{"formula": "B1 lanthanum monotelluride", "case": "ε_biax = -1.5% in the (110) plane", "xc": "WC", "near-Fermi-level density of states (DOS, window half-width ≈ 0.2 eV) [states/eV per atom]": 0.646, "average electron speed at the Fermi level [10⁵ m/s]": 6.898, "E_strained − E_unstrained [meV atom⁻¹]": 4.344, "average in-plane stress (σ_xx + σ_yy)/2 (tensile > 0) [GPa]": -1.575}
{"formula": "monoclinic TaZr2TiO8", "sg": "C2/m", "xc": "MACE-MPA-0 (machine-learned potential)", "cell volume per atom [Å³ per atom]": 12.4}
{"formula": "rhombohedral K4CdP2", "sg": "R-3m", "xc": "DFT (LDA)", "calculated band gap [eV]": 0.87}
{"formula": "hexagonal Ge3C", "sg": "P63mc", "xc": "MS2", "near-Fermi-level density of states (DOS, window half-width ≈ 0.2 eV) [states/eV per atom]": 0.157}
{"formula": "rhombohedral Ge3Si3N8", "sg": "R-3m", "xc": "DFT-PBEsol", "cell volume per atom [Å³ per atom]": 9.1}
{"formula": "tetragonal Co4Hf4Si7", "sg": "I4/mmm", "case": "-3% biaxial strain parallel to (001), zero out-of-plane strain", "xc": "DFT-PBE", "near-Fermi-level density of states (DOS, window half-width ≈ 0.4 eV) [states/eV per atom]": 0.449, "E_strained − E_unstrained [meV atom⁻¹]": 41.07, "average in-plane stress (σ_xx + σ_yy)/2 (tensile > 0) [GPa]": -16.77}
{"formula": "platinum ditelluride (PtTe2)", "case": "two-dimensional structure", "xc": "DFT (LDA)", "hole eff. mass (directional harmonic avg.) [m_e]": 0.463, "average in-plane Young's modulus of the sheet [N/m]": 64.35}
{"formula": "rhombohedral CdMg4S3Se2", "sg": "R3m", "xc": "HSE03", "calculated smallest valence-to-conduction band gap at the same k-point [eV]": 2.975}
{"formula": "WMoS4", "case": "two-dimensional structure", "xc": "DFT-PBEsol", "electron band mass [m_e]": 0.42}
{"formula": "tetragonal YSi2TaO8", "sg": "I-4m2", "case": "-1% uniaxial strain parallel to [100]", "xc": "DFT-PBEsol", "calculated band gap [eV]": 3.30}
{"formula": "LiGa3", "sg": "Pm-3m", "case": "on the lattice of LuGa3", "xc": "DFT-r2SCAN", "VRH Poisson's ratio": 0.308, "longitudinal acoustic velocity (polycrystalline average) [km/s]": 3.200, "isotropic aggregate V_S [km/s]": 1.686, "Debye temperature Θ_D from the average sound velocity [K]": 214.1}
{"formula": "tetragonal W2CuAl5", "sg": "P4/mmm", "case": "+0.8% uniaxial strain parallel to [100]", "xc": "DFT-PBEsol", "near-Fermi-level density of states (DOS, window half-width ≈ 0.2 eV) [states/eV per atom]": 0.121, "E_strained − E_unstrained [meV atom⁻¹]": 0.445, "axial stress under uniaxial loading (tensile positive) [GPa]": 1.354}
{"formula": "monoclinic Si2CO6", "sg": "C2", "case": "at 4 gigapascals", "xc": "SevenNet-l3i5 (machine-learned potential)", "cell volume per atom [Å³ per atom]": 10.2}
{"formula": "cubic FeCo3", "sg": "Pm-3m", "xc": "revPBE", "magnetic moment [μ_B/atom]": 1.89}
{"formula": "HfSn3Se8", "sg": "Cmmm", "xc": "vdW-DF2", "remark": "doubtful: it includes the strain energy of another functional's geometry", "formation enthalpy [eV/atom]": -0.18}
{"formula": "hexagonal MoSSe", "sg": "P-6m2", "case": "ε_biax = -2% in the (0001) plane", "expt.": "MoSSe (P3m1): highest zone-centre phonon = 442 cm⁻¹ (film, 1 layer, 10 K, Raman)", "xc": "DFT (LDA)", "remark": "without LO-TO splitting", "ω_max(Γ) [cm-1]": 474}